First-principles data

Calculations on TiBr4 (C2/c) with PBE+D3(BJ) yield an electron effective mass of 3.58 mₑ.
Calculations on Ga4Te2SeS (P3m1) with DFT (LDA) yield a theoretical electronic band gap of 0.20 eV.
With PET-OMAD-S (machine-learned potential), we obtain for ordered Cd0.75Hg0.25Se (P3m1) an average volume per atom of 28.3 Å³/atom.
With DFT-PBE, we obtain for TaTiSi2 (Pm) (at 7.5 GPa) a theoretical electronic band gap of 0.00 eV.
With DFT-r2SCAN, we obtain for Y3Hf3CoHg2 (Amm2) (-0.8% uniaxial strain along [010]) a density of electronic states g(E) within roughly 0.2 eV on either side of the Fermi level of 1.160 states/eV per atom.
With MACE-MPA-0 (machine-learned potential), we obtain for HfNb4C5 (R-3m) (-1.2% biaxial strain in the (0001) plane) a total energy per atom referenced to zero strain of 5.917 meV/atom and an average in-plane normal stress (+ tensile, − compressive) of -6.905 GPa.
Calculations on Ti2SnPb3O9 (Pmm2) (+1.2% biaxial strain in the (010) plane) with DFT-PBE yield a longest Pb–neighbour distance in the first coordination sphere of 2.929 angstrom and an ε⊥ (normal to the (010) plane) of -0.894 %.
With DFT-PBEsol, we obtain for MnTe (Cmc21) a longest Te–neighbour distance in the first coordination sphere of 2.666 angstrom.
Calculations on L12 FeNi3 with DFT-PBE yield a lowest zone-center optical phonon frequency (negative if imaginary) of 197.7 cm^-1.
With revTPSS, we obtain for ordered Sn0.5Ge0.5 (R-3m) (+2% biaxial strain in the (0001) plane) a density of electronic states g(E) within roughly 0.2 eV on either side of the Fermi level of 0.186 states/eV per atom, an avg. Fermi velocity vF of 5.027 10⁵ m/s, a total energy per atom referenced to zero strain of 6.313 meV/atom and an average in-plane normal stress (+ tensile, − compressive) of 1.667 GPa.
With DFT-PBE, we obtain for Al4P2AsSb (Pmm2) (+0.5% uniaxial strain along [100]) a unit cell dimension a of 4.075 angstrom, a b of 8.122 angstrom, a lattice constant c of 5.720 angstrom, a crystallographic density Dx of 3.215 g cm⁻³, a ⟨dNN⟩ of 2.455 angstrom and a minimum first-shell coordination distance d_min of Al of 2.425 angstrom.
With GW (G0W0@LDA), we obtain for RbCl (Fm-3m) (on the lattice of KCl) a theoretical minimum direct band gap of 8.145 eV. When unstrained RbCl (Fm-3m) is measured, the band gap is 8.3 eV.
With DFT-PBEsol, we obtain for PbBi2NiO6 (R3) a net magnetic moment μ of 0.20 Bohr magnetons per atom.
With DFT-r2SCAN, we obtain for Sn2CaSrO6 (P4/mmm) (remark: doubtful) a hole effective mass mh* harmonically averaged over directions of 1.046 mₑ.
With DFT-PBE, we obtain for TiZr2HfN4 (Cm) a density of electronic states g(E) within roughly 0.4 eV on either side of the Fermi level of 0.304 states/eV per atom and an E − E(Pmm2 order, 62% unlike pairs) of -5.680 meV/atom.
Calculations on ScYCe2O6 (P3m1) with DFT-PBEsol yield a ΔEf of -3.42 eV per atom.
Calculations on BiSnCuAg (P3m1) with DFT-PBE yield an average volume per atom of 23.1 Å³/atom.
With PET-OMAD-S+D3(BJ) (machine-learned potential), we obtain for Mo2W2S7Se (Pm) a lowest zone-center optical phonon frequency (negative if imaginary) of 34.60 cm^-1.
With DFT-HSE06, we obtain for ordered MnS0.5Te0.5 (Pm) (+0.75% uniaxial strain along [100]) a net magnetic moment μ of 0.00 Bohr magnetons per atom.
Calculations on InN (P63/mmc) with GFN1-xTB (tight binding) yield an average volume per atom of 15.2 Å³/atom. In the lab, InN (P63mc) shows a volume of 15.39 Å³/atom (diffraction).
With DFT-r2SCAN, we obtain for TiHfN (Pmn21) a unit cell dimension a of 3.139 angstrom, a b of 5.187 angstrom, a lattice constant c of 5.092 angstrom, a crystallographic density Dx of 9.630 g cm⁻³, a ⟨dNN⟩ of 2.137 angstrom and a minimum first-shell coordination distance d_min of N of 2.099 angstrom.
Calculations on wurtzite CdS (P63mc) with AM05 yield a bulk modulus B0 of 56 GPa. In experiments on it, the bulk modulus is 60.7 GPa (greenockite, single crystal, 298 K, adiabatic, constant electric field).
With DFT-r2SCAN, we obtain for Hg (P6/mmm) (-1.6% uniaxial strain along [0001]) a unit cell dimension a of 5.464 angstrom, a lattice constant c of 3.152 angstrom, a crystallographic density Dx of 12.26 g cm⁻³, a ⟨dNN⟩ of 3.152 angstrom, a minimum first-shell coordination distance d_min of Hg of 3.152 angstrom and a longest Hg–neighbour distance in the first coordination sphere of 3.526 angstrom. Measurements on unstrained Hg (solid, R-3m) find a density of 14.193 g/cm³ (solid at melting point).
Calculations on AuBaTeF (P4/nmm) with DFT-PBEsol (remark: doubtful) yield a low-frequency dielectric constant of 27.4.